Simulation summary

Compound	Symmetry	System	Theory	Remark	Result	expt.
Co1 Fe1 Se1 Te1	-	2D form	LDA	doubtful	average DOS within approximately ±0.2 eV of the Fermi level 0.516 states/eV per atom	-
Pb2BiNbO6	I4/m	-	SevenNet-l3i5 (machine-learned potential)	-	lowest ω_opt(Γ) (< 0 if imaginary) -122.7 1/cm	-
alpha-NaVO3	C2/c	+1% biaxial strain in the (001) plane	GGA-PBE	-	unit-cell parameter a 10.94 angstrom; b-axis lattice constant 9.886 angstrom; unit-cell parameter c 5.960 angstrom; mass density 2.685 g/cm3; average nearest-neighbor distance 1.836 angstrom; shortest bond length from Na to its first coordination sphere 2.393 angstrom	NaVO3 (C2/c): a = 10.543, b = 9.458, c = 5.876 Å (powder XRD, on the paper's own axes); unstrained NaVO3 (α, monoclinic, C2/c): density 2.91 g/cm³ (single crystal, calculated from measured cell, X-ray density)
tetragonal Ba2 Nb1 O6 Ru1	P4/mmm, no. 123	-	r²SCAN	-	net magnetization 0.12 μB/atom	-
orthorhombic ordered W0.75Mo0.25O3	Pmm2, no. 25	-	GGA-PBEsol	doubtful	direction-averaged hole mass mh (harmonic mean) 1.645 m_0	-
hexagonal ordered Hf0.5Zr0.5N	P-6m2, no. 187	+2.25% (10-10) biaxial strain	PET-OMat-S (machine-learned potential)	-	strain-induced change in total energy 18.00 meV atom⁻¹; mean in-plane stress σ∥ (positive = tensile) 10.46 GPa	-
MoTiCr2N4	P2/m	-	LDA (VWN)	-	net magnetization 0.48 μB/atom	-
Zr5VN6	C2/m	-	MACE-MPA-0 (machine-learned potential)	-	lowest ω_opt(Γ) (< 0 if imaginary) 83.93 1/cm	-